Within r2SCAN with HSE06 band edges, CoP2 (No. 14) is found to have a p-type Fermi-level pinning energy relative to the valence band maximum of -0.58 eV and an n-type doping limit (E_CBM − EF) of -0.81 eV.

Within r2SCAN with HSE06 band edges, N replacing O (N_O) in krieselite (Al2GeO4F2) (Wyckoff 4c, x = 0.25, y = 0.25, z = 0.96, in the chemical potential limit that most favors the defect) (remark: further charges may be stable) is found to have a formation energy at the VBM for charge state 0 of 2.87 eV and a formation energy at the VBM for charge state -1 of 6.23 eV.

A random solid solution of ScxY1−xN (x = 0.492) (No. 225) was studied in r2SCAN, where its atomic volume equals 13 Å³/atom.

Within r2SCAN, the (0001) face of Zr5Ga2C3 (No. 166) (terminated by Ga over Zr and C) is found to have a work function Φ of 4.5 eV.

Mg on In's site in AgIn3P2Te2 (P-4m2) (site 1d at 0 0 0.5, in the growth that favours it most) was studied in r2SCAN+rVV10 with HSE06 band edges, where its formation energy at the VBM for charge state 0 equals 0.82 eV and its formation energy at the VBM for charge state -1 equals 0.87 eV.

Within r2SCAN, the (110) surface of Pd4B (C2/c) (ending in Pd over Pd, Pd and B) is found to have an isotropic surface stress f (tensile positive) of 1.3 N/m.

The (0001) face of GdTi6Sn4 (No. 166) (terminated by Sn over 3 Ti) was studied in r2SCAN, where its outward relaxation of surface Sn atoms relative to the slab center equals 0.16 angstrom.

M-Nb2O5 was studied in r2SCAN, where its calculated Eg equals 2.0 eV. Experimentally, Nb2O5 (phase not stated) has a band gap of 3.4 eV (n-type).

A Ge–Sn defect pair (Ge_Si–Sn_Si) in low quartz (SiO2) was studied in PBE0, where its pair binding energy (energy released on pairing) for (Ge_Si–Sn_Si)^{×} from Ge_Si^{×} + Sn_Si^{×} equals -0.02 eV and its pair binding energy (energy released on pairing) for (Ge_Si–Sn_Si)′ from Ge_Si^{×} + Sn_Si′ equals 0.12 eV.

The (110) face of MgRh4 (No. 87) (terminated by Mg over Rh) was studied in r2SCAN, where its work function Φ equals 3.4 eV.

CaCoSi (No. 129) was studied in r2SCAN+rVV10, where its E_exfol equals 65.9 meV/Å^2, its per-atom exfoliation energy equals 164 meV/atom, its N(EF) of the monolayer equals 0.77 per eV per atom, its work function of the layer equals 2.91 eV and its layer height h from lowest to highest nucleus equals 4.82 angstrom.

A F–O defect pair (F_N–O_N) in wurtzite GaN was studied in HSE06, where its pair binding energy (energy released on pairing) for (F_N–O_N)^{•••} from F_N^{••} + O_N^{•} equals -0.88 eV and its pair binding energy (energy released on pairing) for (F_N–O_N)^{•} from F_N^{×} + O_N^{•} equals 0.41 eV.

Within r2SCAN, the (001) face of Al4TiO8 (No. 12) (terminated by O over Al, from the bulk band edges) is found to have an IP of 8.7 eV.

Within r2SCAN, the (001) face of Sr2CuFeO3S (No. 129) (terminated by O over Sr, from the bulk band edges) is found to have a CBM depth below vacuum of 1.8 eV.

The (010) face of Ba2MgBiSb (No. 36) (terminated by Ba over Bi) was studied in r2SCAN+rVV10, where its surface energy per unit area equals 0.6 J m⁻².

Ti on Al's site in hexagonal BaAl2O4 (P63) (site 6c at 0.15 0.33 0.7) was studied in r2SCAN with HSE06 band edges, where its no. of unpaired e⁻ (charge +1) equals 0.00, its no. of unpaired e⁻ (charge 0) equals 1 and its no. of unpaired e⁻ (charge -1) equals 0.00.

Within HSE06, C on O's site in Mg3(BO3)2 (Pnnm) (site 4g at 0.25 0.68 0) (remark: further charges may be stable) is found to have a (+1/0) CTL above the VBM of 2.38 eV, a donor ionization energy (+1/0) of 4.89 eV, an acceptor ionization energy (0/-1) of 3.04 eV, a (0/-1) CTL below the CBM of 4.22 eV, a (-1/-2) CTL above the VBM of 5.67 eV and a (-1/-2) CTL below the CBM of 1.59 eV.

Within r2SCAN, a neutral vacant O site (Va_O) in ZnC4O4·2H2O (No. 15) (8f position, fractional coordinates 0.11, 0.13, 1.0, oxygen-rich environment) is found to have a formation energy without structural relaxation of 6.75 eV and a net magnetic moment change Δμ of 0.0 μB.

Within r2SCAN with HSE06 band edges, Sn replacing In (Sn_In) in wolframite-type InVO4 (at the chemical potential limit most favorable to the defect) (remark: further charges may be stable) is found to have a formation energy at the VBM for charge state +1 of -2.13 eV and a formation energy at the VBM for charge state 0 of 0.56 eV.

C replacing O (C_O) in Al11O15N (No. 1) (at (0.78, 0.74, 0.99) on Wyckoff site 1a, growth optimized to form this defect) was studied in r2SCAN with HSE06 band edges, where its formation energy with the Fermi level at midgap equals 3.86 eV.

La replacing Ba (La_Ba) in Ba2OSe (No. 31) (2a (0, 0.07, 0)) was studied in r2SCAN+rVV10 with HSE06 band edges, where its (+1/0) CTL above the VBM equals 2.88 eV and its donor ionization energy (+1/0) equals 0.02 eV.

Cr replacing Ge (Cr_Ge) in wurtz-stannite Ag2CdGeS4 was studied in r2SCAN with HSE06 band edges, where its no. of unpaired e⁻ (charge +1) equals 1, its no. of unpaired e⁻ (charge 0) equals 2 and its no. of unpaired e⁻ (charge -1) equals 3.

Within r2SCAN, the (130) face of LaSi2P6 (No. 36) (terminated by P (out of LaSiP2) over P, 3 P, LaSiP (out of LaSiP2) and LaSiP) is found to have an outward relaxation of surface P atoms relative to the slab center of 0.41 angstrom.

Within r2SCAN, GaNb4Se8 (F-43m) is found to have an atomic volume of 22 Å³/atom. Experiment gives it a volume of 21.76 Å³/atom (diffraction).

FeB-type YCu was studied in r2SCAN, where its closest Cu–Cu contact distance equals 2.63 angstrom and its closest Y–Cu contact distance equals 2.82 angstrom.

The (001) face of YRhGe2 (No. 71) (terminated by half a layer of Y over 2 Ge) was studied in r2SCAN, where its isotropic surface stress f (tensile positive) equals -0.4 N/m.

A random alloy of Si1.5Ge0.5ON2 (Cmc21) was studied in r2SCAN, where its mean nearest-neighbour Si–O distance equals 1.63 angstrom, its mean nearest-neighbour Si–N distance equals 1.73 angstrom, its mean nearest-neighbour Ge–O distance equals 1.75 angstrom and its mean nearest-neighbour Ge–N distance equals 1.82 angstrom.

Within r2SCAN+rVV10 with HSE06 band edges, F replacing O (F_O) in Bi(HSeO3)(SeO3) (No. 9) (4a (0.22, 0.33, 0.62)) (remark: further charges may be stable) is found to have a (+1/-1) CTL above the VBM of 2.58 eV and a (+1/-1) CTL below the CBM of 2.30 eV.

Within r2SCAN, the (11-1) face of Zn3Ta2O8 (No. 15) (terminated by 2 O over Zn and ZnTaO) is found to have an occupied surface-state energy referenced to the valence band top of 0.18 eV, an unoccupied surface-state position below the conduction band edge of 0.12 eV and an isotropic surface stress f (tensile positive) of 0.0 N/m.

A random solid solution of Ba3V0.5As1.5O8 (No. 166) was studied in HSE06, where its calculated Eg equals 5.7 eV.

The (110) face of Zr4C3N (No. 221) (terminated by half a layer of Zr2C2 over Zr2CN) was studied in r2SCAN, where its outward relaxation of surface Zr atoms relative to the slab center equals -0.23 angstrom and its outward relaxation of surface C atoms relative to the slab center equals -0.17 angstrom.

A neutral vacant Ni site (Va_Ni) in Ca2NiN2 (No. 139) (Ni-rich) was studied in r2SCAN, where its formation energy equals 2.5 eV.